Simulation summary

r2SCAN predicts that K4BeP2 (R-3m) has an average volume per atom of 32.2 Å³/atom. Measurements on it find a volume of 32.36 Å³/atom (diffraction).
r2SCAN+rVV10 predicts that Sc₃CNF₂ (P2₁/m, No. 11) has an average volume per atom of 12.5 Å³/atom.
PBE gives Pr2O2Se (Amm2) an average volume per atom of 21.8 Å³/atom. In the lab, Pr2O2Se (P-3m1) shows a volume of 19.66 Å³/atom (diffraction).
r2SCAN predicts that the Mn-Fe-Os-Ir compound Mn₆FeOsIr₂ (I4₁md, No. 109) has an average volume per atom of 13.5 Å³/atom.
r2SCAN gives Re2RuOs (Imm2) an average volume per atom of 14.2 Å³/atom.
r2SCAN gives Ag3BO3-II (R-3c) an average volume per atom of 14.6 Å³/atom. Experimentally, Ag3BO3 (R32) has a volume of 13.59 Å³/atom (diffraction).
PBE predicts that the lithium niobium oxide LiNb₂O₄ (Pnnm, No. 58) has an average volume per atom of 11.5 Å³/atom.
HSEsol gives Li₂ZnSiSe₄ (Pc, No. 7) an average volume per atom of 22.3 Å³/atom.
r2SCAN predicts that the lithium hafnium arsenide Li₂Hf₂As₃ (R-3m, No. 166) has an average volume per atom of 18.6 Å³/atom.
PBE predicts that CsZnAs (P63/mmc) has an average volume per atom of 31.8 Å³/atom.
r2SCAN predicts that ordered Cd₀.₅Zn₀.₅S (Pna2₁, No. 33) has an average volume per atom of 22.3 Å³/atom.
r2SCAN+rVV10 predicts that orthorhombic bismuth selenide (Pnma, No. 62) has an average volume per atom of 28.4 Å³/atom. Experimentally, it has a volume of 28.11 Å³/atom (diffraction).
r2SCAN gives the sodium molybdenum fluoride NaMoF₄ (P-1, No. 2) an average volume per atom of 13.2 Å³/atom.
r2SCAN+rVV10 predicts that the bismuth cobalt oxide BiCo₃O₆ (Cmcm, No. 63) (spin polarisation off) has an average volume per atom of 11.2 Å³/atom.
r2SCAN gives K4MgFeSe4 (I222) an average volume per atom of 30.1 Å³/atom.
r2SCAN gives the sodium lithium arsenide Na₂LiAs (P6₃/mmc, No. 194) an average volume per atom of 21.5 Å³/atom.
r2SCAN gives KRa2IO6 (C2/m) an average volume per atom of 16.8 Å³/atom.
r2SCAN+U gives cobalt hydroxide (C2/m, No. 12) an average volume per atom of 8.1 Å³/atom.
r2SCAN gives the Co-Ni-Al compound CoNiAl₂ (Fm-3m, No. 225) an average volume per atom of 11.7 Å³/atom.
r2SCAN predicts that the vanadium beryllium boride VBeB₄ (Pmma, No. 51) has an average volume per atom of 7.8 Å³/atom.
r2SCAN gives inverse perovskite Ba₃GeO (Pnma, No. 62) an average volume per atom of 31.1 Å³/atom.
r2SCAN predicts that the chromium vanadium oxide CrV₂O₅ (C2/c, No. 15) has an average volume per atom of 10.1 Å³/atom.
r2SCAN gives TiSi₅O₁₂ (P1, No. 1) an average volume per atom of 17.1 Å³/atom.
vdW-DF-cx predicts that WSeS (R3m) has an average volume per atom of 18.8 Å³/atom.